Calculated properties

[HSE06@PBE] WTe2, freestanding sheet, biaxial strain ε_∥ = +3%: calculated direct band gap = 1.267 eV
[RPBE] W3Ta5 (P2/m): density of electronic states g(E) within roughly 0.2 eV on either side of the Fermi level = 0.779 states/eV per atom
[HSE06@PBE] 2H-ZnS: calculated direct band gap = 3.379 eV; vs expt.: band gap = 3.91 eV (2H, 2 K, gap at Gamma)
[DFT (PBE)] Cu2GaInSe4 (I-4), -2.4% (001) biaxial strain (remark: doubtful: it includes the strain energy of another functional's geometry): E_strained − E_unstrained = 16.89 meV per atom
[CHGNet 0.3.0 (machine-learned potential)] Sr3HfSn2O9 (P4/mmm): softest optical mode frequency at q = 0 (negative if unstable) = -96.58 cm-1
[DFT (PBEsol)] double perovskite Ba2LuRuO6 (remark: not the ground state; doubtful: the smearing may have much effect on the result): maximum local spin moment = 1.843 μ_B; vs expt.: ordered moment = 2.06 μB (powder, for Ru, neutron diffraction)
[DFT (PBE)] face-centered cubic Cu: density of electronic states g(E) within roughly 0.2 eV on either side of the Fermi level = 0.305 states/eV per atom, Fermi velocity averaged over the Fermi surface = 10.79 10⁵ m/s, Voigt–Reuss–Hill shear modulus = 53.55 GPa, modulus of elasticity (Hill average) = 142.3 GPa, polycrystalline Poisson's ratio ν (Hill average) = 0.329, longitudinal wave speed c_L in a polycrystal = 4.855 km s⁻¹; vs expt.: shear modulus = 48.3 GPa (293 K, 99.9% purity), Young's modulus = 130 GPa (soft), Poisson's ratio = 0.35 (annealed), longitudinal speed of sound = 4759 m/s (293 K)
[PET-MAD-S 1.6 (machine-learned potential)] Co2HfSi2 (I4/mmm), at 8 GPa: volume = 12.6 A^3/atom
[DFT (PBEsol)] GaAlNAs (P3m1), -2.4% (0001) biaxial strain: volume = 15.9 A^3/atom
[DFT (PBE)] In2AuSb3 (P-3m1): volume = 27.5 A^3/atom
[DFT (r2SCAN)] ordered W0.5Mo0.5O3 (P4/mmm), at 12 GPa: lattice parameter a = 3.737 angstrom, c lattice constant = 7.474 angstrom, calculated density = 5.978 g cm⁻³, mean nearest-neighbor separation = 1.867 angstrom, minimum distance from W to its nearest neighbors = 1.869 angstrom, longest center-to-vertex distance in the W coordination polyhedron = 1.872 angstrom
[r2SCAN+rVV10] half-Heusler NbFeBi: volume = 18.3 A^3/atom
[DFT (PBE)] SrZrFe4 (F-43m), FM state: magnetic moment per atom = 1.15 μB/atom
[DFT (PBE)] Sr2FeOsO6 (I4/mmm): volume = 12.6 A^3/atom
[DFT-LDA] GaB5N6 (P-62m): volume = 9.4 A^3/atom
[DFT (PBE)] CuO (P63/mmc), at 4.5 GPa (remark: doubtful): density of electronic states g(E) within roughly 0.4 eV on either side of the Fermi level = 0.940 states/eV per atom
[DFT (r2SCAN)] Bi2TiAlO6 (Fm-3m), at 6 GPa: volume = 11.1 A^3/atom
[RPBE] Li2PdO2 (Immm), +3% biaxial (100) strain at constant perpendicular cell length: softest optical mode frequency at q = 0 (negative if unstable) = 168.6 cm-1
[DFT (PBEsol)] BaTaO3 (Pm-3m), +1.5% (111) biaxial strain: calculated E_gap = 0.00 eV
[DFT (PBE)] YScO3 (P2/m), -0.5% (001) biaxial strain: longest center-to-vertex distance in the O coordination polyhedron = 2.875 angstrom, lattice strain perpendicular to the (001) planes = 0.560 %
[PET-OMat-S (machine-learned potential)] GaB4P5 (Cm), -1.2% (001) biaxial strain: volume = 13.0 A^3/atom
[DFT (PBEsol)] Co3RuSi8 (Pmmm): calculated density = 5.322 g cm⁻³, mean nearest-neighbor separation = 2.313 angstrom, lattice parameter a = 3.773 angstrom, unit cell dimension b = 5.523 angstrom, c lattice constant = 7.526 angstrom, average distance from the Ru site to its 8 nearest neighbors = 2.423 angstrom
[DFT (PBEsol)] MgAg6Cl8 (Fm-3m), +0.8% (110) biaxial strain: volume = 21.4 A^3/atom
[DFT (PBEsol)] ordered In0.5Ga0.5P (Cm), -1% (001) biaxial strain: lattice parameter a = 13.13 angstrom, unit cell dimension b = 3.950 angstrom, c lattice constant = 11.43 angstrom, calculated density = 4.580 g cm⁻³, mean nearest-neighbor separation = 2.390 angstrom, minimum distance from In to its nearest neighbors = 2.499 angstrom